{"formula": "ZnIn2Te3Se", "sg": "P1, no. 1", "xc": "r2SCAN+rVV10", "formation energy [eV per atom]": -0.53}
{"formula": "PrTeCl", "sg": "P4/nmm, no. 129", "xc": "r2SCAN+rVV10", "formation energy [eV per atom]": -2.23}
{"formula": "AgAsSe", "sg": "P21", "xc": "DFT-r2SCAN", "formation energy [eV per atom]": -0.04}
{"formula": "orthorhombic lanthanum manganite", "observed": "formation enthalpy = -1425 kJ/mol (298.15 K, experimental standard enthalpy)", "xc": "r2SCAN+U", "formation energy [eV per atom]": -3.01}
{"formula": "Nd3AgSiS7", "sg": "P6_3, no. 173", "xc": "DFT-r2SCAN", "formation energy [eV per atom]": -1.76}
{"formula": "stillwellite-type PrGeBO5", "sg": "P3_1, no. 144", "xc": "DFT-r2SCAN", "formation energy [eV per atom]": -2.73}
{"formula": "Mg2ZnO3", "sg": "Cmc2_1, no. 36", "xc": "DFT-r2SCAN", "formation energy [eV per atom]": -2.46}
{"formula": "Ba3CaGe2O6", "sg": "P-3m1, no. 164", "xc": "DFT-r2SCAN", "formation energy [eV per atom]": -2.62}
{"formula": "Tb6RhBr10", "sg": "P-1, no. 2", "xc": "r2SCAN+rVV10", "formation energy [eV per atom]": -1.84}
{"formula": "Y2Ni2O7", "sg": "Fd-3m, no. 227", "xc": "r2SCAN+U", "formation energy [eV per atom]": -2.21}
{"formula": "Cd4Al6MoO16", "sg": "I-43m, no. 217", "xc": "DFT-r2SCAN", "formation energy [eV per atom]": -2.51}
{"formula": "CoGa3", "sg": "P4_2/mnm, no. 136", "observed": "formation enthalpy = -118 kJ/mol, or -0.305 eV per atom (give or take 0.023, by high-temperature direct synthesis calorimetry)", "xc": "DFT-r2SCAN", "formation energy [eV per atom]": -0.19}
{"formula": "MnTiO4", "sg": "P2_1/c, no. 14", "xc": "r2SCAN+U", "formation energy [eV per atom]": -2.55}
{"formula": "Ag2CrF6", "sg": "P-1", "xc": "r2SCAN+U", "formation energy [eV per atom]": -2.06}
{"formula": "Ba3(BO3)2 (barium orthoborate)", "sg": "R-3c, no. 167", "xc": "DFT-r2SCAN", "formation energy [eV per atom]": -3.02}
{"formula": "Ag2GeTe2S", "sg": "Cmc2_1, no. 36", "xc": "r2SCAN+rVV10", "formation energy [eV per atom]": -0.09}